DFT results

Within PBE, a rhombohedral Sn4C3Ge(11-20) slab (R3m) (3.8 Å thin film) is found to have a mean distance to the nearest neighbour of 2.162 Å, a distance between the film's outermost nuclei of 3.536 Å and a shortest distance between two atoms of 2.075 Å.
A Fe dopant on a Ni site (next to 8 Al) in tetragonal Al2Ni3Mn (P4/mmm) (sublattice concentration 1/12) was studied in PBEsol, where its density of states within about 0.4 eV of the Fermi level equals 0.586 states/eV per atom, its spin polarisation near the Fermi level equals -16.69 %, its net spin moment of the cell equals 18.2 μB and its largest spin moment on one atom equals 3.342 μB.
Within HSE06@PBE, M-TaYO4 is found to have a theoretical band gap of 6.0 eV. As measured, it has a band gap of 5.0 eV (transmittance).
Within LDA, tetragonal Ge5SiN8 (I-4) is found to have a theoretical widest gap near the Fermi level of 2.478 eV and a theoretical gap between filled and empty levels of 2.478 eV.
Within rSCAN, tetragonal PtAg (P4/mmm) is found to have a volume of 16 Å³/atom.
Within PBE, a trigonal Co2FeSi6(10-10) slab (P-3m1) (13.0 Å thin film) (remark: doubtful) is found to have a work function of 4.6 eV.
Within PBE+D3(BJ), a C dopant on a N site (next to 1 Ge and 2 Si) in tetragonal GeSi5N8 (I-4) (sublattice concentration 1/16) (remark: doubtful: it includes the strain energy of another functional's geometry) is found to have a substitution energy of 3.0 eV.
a cubic NaH(001) slab (Fm-3m) (7.2 Å thin film) was studied in rSCAN, where its ionization energy equals 4.4 eV.
Within PBE, cubic InZr3N4 (Pm-3m) is found to have a volume of 13 Å³/atom.
The (110) surface of RuCoPtNi (P4mm) (5.6 Å film) was studied in PBEsol, where its work function equals 5.2 eV.
Neutral interstitial N in rhombohedral CrTiC2 (R-3m) (28-site supercell, all Δμ = 0 relative to the elemental phases) was studied in rSCAN (remark: doubtful: it includes the strain energy of another functional's geometry), where its defect formation energy equals 4.0 eV.
trigonal Al3CuAg (P3m1) was studied in PET-MAD-S 1.6 (machine-learned potential), where its volume equals 16 Å³/atom.
Within LDA, an isolated sheet of monoclinic BiSbSeTe2 (P21/m) (2 monolayers) is found to have a theoretical band gap of 0.5 eV.
a zinc-blende SiGe(110) slab (F-43m) (film thickness: 3.9 Å, termination: H) was studied in LAK, where its electron affinity equals 2.5 eV.
Within HSE06, an isolated sheet of monoclinic NbAlN2Br2 (Pm) (2 monolayers) (remark: doubtful) is found to have an electron affinity of 4.1 eV.
A Cd dopant on a La site in rhombohedral FeLaO3 (R-3c) (doped with 12.5% cadmium) was studied in PBE, where its density of states within about 0.4 eV of the Fermi level equals 0.482 states/eV per atom, its spin polarisation near the Fermi level equals -60.44 %, its net spin moment of the cell equals 24.68 μB and its largest spin moment on one atom equals 2.978 μB.
Within SevenNet-0 (machine-learned potential), a neutral Cd antisite on the Sc site in rhombohedral AlCdScO4 (R3m) (28-site supercell, all Δμ = 0 relative to the elemental phases) is found to have a defect formation energy of 7.2 eV.
Within r²SCAN+D3(BJ), a neutral Au vacancy (site 2 of 4) in AuAg2 (Cm) (36-atom cell, Au-rich) (remark: doubtful: it includes the strain energy of another functional's geometry) is found to have a defect formation energy of 0.9 eV.
A N dopant on a S site in orthorhombic Ca3GeS (Pnma) (doped with 12.5% nitrogen) was studied in r²SCAN+rVV10 (remark: doubtful: the moment doesn't fit the electron count, so bands are partly filled on this k-mesh), where its net spin moment of the cell equals 0.736 μB and its largest spin moment on one atom equals 0.054 μB.
Within r2SCAN, a tetragonal CuNiCoRu(100) slab (I-4m2) (5.3 Å thin film) (remark: doubtful: it includes the strain energy of another functional's geometry) is found to have a surface energy of 2.6 J/m2.
a trigonal SnSi3C4(11-20) slab (P3m1) (8.0 Å thin film) was studied in PBEsol, where its surface energy equals 2.2 J/m2.
The (100) surface of GeSi2C2Sn (I-4m2) (6.9 Å film) was studied in r2SCAN, where its work function equals 4.6 eV.
A sheet of W3Se5S was studied in GFN1-xTB (tight binding), where its theoretical band gap equals 2.1 eV.
Within PET-OMAD-S (machine-learned potential), a trigonal ZnCdTe2(11-20) slab (P3m1) (11.0 Å thin film) is found to have a surface energy of 0.2 J/m2.